DFT results

DFT (PBEsol) run on cubic LaH₂, (001) biaxial strain, ε∥ = +1%, ε⊥ = 0 finished: electronic density of states near the Fermi level (within about 0.2 eV) = 0.324 states/eV per atom, ⟨vF⟩ = 4.996 10⁵ m/s, polarization-averaged intraband plasma energy = 3.877 eV, basal-plane Drude plasma energy ħω_p = 3.857 eV, intraband plasma energy for polarisation parallel to the c axis = 3.918 eV, product of resistivity and electron mean free path, averaged over directions = 17.06 10⁻¹⁶ Ω m²; vs measured: LaH2 (Fm-3m): plasma energy = 3.88 eV (film, ellipsometry)
r2SCAN meta-GGA run on Hf1 N2 Ta1 in P-3m1 finished: electronic density of states near the Fermi level (within about 0.2 eV) = 0.395 states/eV per atom, ⟨vF⟩ = 5.032 10⁵ m/s, polarization-averaged intraband plasma energy = 5.372 eV, basal-plane Drude plasma energy ħω_p = 5.939 eV, intraband plasma energy for polarisation parallel to the c axis = 4.003 eV, product of resistivity and electron mean free path, averaged over directions = 10.08 10⁻¹⁶ Ω m²
DFT-LDA run on Al2 Ir1 Rh1 in P3m1 finished: electronic density of states near the Fermi level (within about 0.2 eV) = 0.690 states/eV per atom, ⟨vF⟩ = 4.508 10⁵ m/s
DFT (PBE) run on hcp Y, (11-20) biaxial strain, ε = -0.75% finished: electronic density of states near the Fermi level (within about 0.2 eV) = 1.938 states/eV per atom, ⟨vF⟩ = 2.647 10⁵ m/s, strain energy per atom = 0.750 meV/atom, avg. in-plane stress (+ = tension) = -0.649 GPa
DFT (PBE) run on tetragonal LaC2 in I4/mmm finished: electronic density of states near the Fermi level (within about 0.2 eV) = 0.343 states/eV per atom, ⟨vF⟩ = 7.144 10⁵ m/s
r2SCAN meta-GGA run on Hf in Fm-3m finished: electronic density of states near the Fermi level (within about 0.2 eV) = 1.347 states/eV per atom, ⟨vF⟩ = 4.619 10⁵ m/s, polarization-averaged intraband plasma energy = 6.084 eV, product of resistivity and electron mean free path, averaged over directions = 6.789 10⁻¹⁶ Ω m²
r2SCAN+D3(BJ) run on P2 Sc1 in P6/mmm finished: electronic density of states near the Fermi level (within about 0.2 eV) = 0.431 states/eV per atom, ⟨vF⟩ = 8.797 10⁵ m/s, polarization-averaged intraband plasma energy = 7.920 eV, basal-plane Drude plasma energy ħω_p = 9.010 eV, intraband plasma energy for polarisation parallel to the c axis = 5.083 eV, product of resistivity and electron mean free path, averaged over directions = 7.657 10⁻¹⁶ Ω m²
DFT (PBEsol) run on N1 Nb1 Ta1 in P3m1 finished: electronic density of states near the Fermi level (within about 0.2 eV) = 0.382 states/eV per atom, ⟨vF⟩ = 6.385 10⁵ m/s, modulus of rigidity (Hill average) = 131.4 GPa, VRH Young's modulus = 339.2 GPa, elastic stiffness coefficient c11 = 462.1 GPa, elastic stiffness coefficient c12 = 127.8 GPa
DFT (PBE) run on NaCl-type LuS, (001) biaxial strain, ε∥ = +1.5%, ε⊥ = 0 finished: electronic density of states near the Fermi level (within about 0.2 eV) = 0.445 states/eV per atom, ⟨vF⟩ = 8.683 10⁵ m/s, strain energy per atom = 6.705 meV/atom, avg. in-plane stress (+ = tension) = 3.735 GPa
DFT (PBEsol) run on rock-salt HfC in Fm-3m finished: electronic density of states near the Fermi level (within about 0.2 eV) = 0.141 states/eV per atom, modulus of rigidity (Hill average) = 193.2 GPa, VRH Young's modulus = 462.9 GPa, elastic stiffness coefficient c11 = 554.5 GPa, elastic stiffness coefficient c12 = 105.7 GPa, elastic stiffness coefficient c44 = 174.8 GPa; vs measured: shear modulus = 179 GPa (rock salt), Young's modulus = 428 GPa (nanoindentation), C11 = 500 GPa, C12 = 114 GPa (B1 NaCl, 298 K), C44 = 180 GPa
PBE+SOC run on ordered Zr₀.₅Ti₁.₅N in Amm2 finished: electronic density of states near the Fermi level (within about 0.2 eV) = 0.492 states/eV per atom
LDA+SOC run on rock-salt ZrN in Fm-3m, +1.2% biaxial strain in the (001) plane finished: electronic density of states near the Fermi level (within about 0.2 eV) = 0.332 states/eV per atom, ⟨vF⟩ = 10.16 10⁵ m/s
AM05+SOC run on Hf1 N1 Ti1 in Pmn2₁ finished: electronic density of states near the Fermi level (within about 0.2 eV) = 0.459 states/eV per atom
AM05 run on Al1 Mo1 Ni1 Ru1 in P4mm, same cell size and shape as TaRuNiAl finished: electronic density of states near the Fermi level (within about 0.2 eV) = 1.231 states/eV per atom, ⟨vF⟩ = 2.413 10⁵ m/s
DFT (PBEsol) run on Heusler LiIrGa₂, under an applied pressure of 12 GPa finished: electronic density of states near the Fermi level (within about 0.2 eV) = 0.345 states/eV per atom, ⟨vF⟩ = 8.698 10⁵ m/s, modulus of rigidity (Hill average) = 49.64 GPa, VRH Young's modulus = 137.4 GPa, elastic stiffness coefficient c11 = 215.2 GPa, elastic stiffness coefficient c12 = 187.9 GPa
DFT (PBEsol) run on NbC in Cmcm finished: electronic density of states near the Fermi level (within about 0.2 eV) = 0.356 states/eV per atom, ⟨vF⟩ = 5.579 10⁵ m/s, polarization-averaged intraband plasma energy = 5.313 eV, product of resistivity and electron mean free path, averaged over directions = 11.43 10⁻¹⁶ Ω m²
DFT (PBEsol) run on WC-type ZrTe (remark: doubtful) finished: electronic density of states near the Fermi level (within about 0.2 eV) = 0.141 states/eV per atom
WC run on L12 ScAl₃ finished: electronic density of states near the Fermi level (within about 0.2 eV) = 0.315 states/eV per atom, ⟨vF⟩ = 7.539 10⁵ m/s
DFT (PBE) run on C2 Nb1 Ti1 in P-3m1 finished: electronic density of states near the Fermi level (within about 0.2 eV) = 0.361 states/eV per atom, ⟨vF⟩ = 4.791 10⁵ m/s
r2SCAN meta-GGA run on Ag1 In1 in P-3m1 finished: electronic density of states near the Fermi level (within about 0.2 eV) = 0.320 states/eV per atom, ⟨vF⟩ = 10.81 10⁵ m/s
DFT-LDA run on P6 Y1 in Pm-3m (remark: doubtful) finished: electronic density of states near the Fermi level (within about 0.2 eV) = 0.602 states/eV per atom
rev-vdW-DF2 run on AlB2-type TaB₂ finished: electronic density of states near the Fermi level (within about 0.2 eV) = 0.339 states/eV per atom, ⟨vF⟩ = 8.632 10⁵ m/s
DFT (PBEsol) run on D022 NbPd3 in I4/mmm, +1.2% shear strain between [001] and [110] finished: electronic density of states near the Fermi level (within about 0.2 eV) = 0.465 states/eV per atom, ⟨vF⟩ = 4.590 10⁵ m/s, strain energy per atom = 0.824 meV/atom, stress in shear = 1.475 GPa
DFT-LDA run on RuIrGeSi in P4mm finished: electronic density of states near the Fermi level (within about 0.2 eV) = 0.475 states/eV per atom, ⟨vF⟩ = 4.987 10⁵ m/s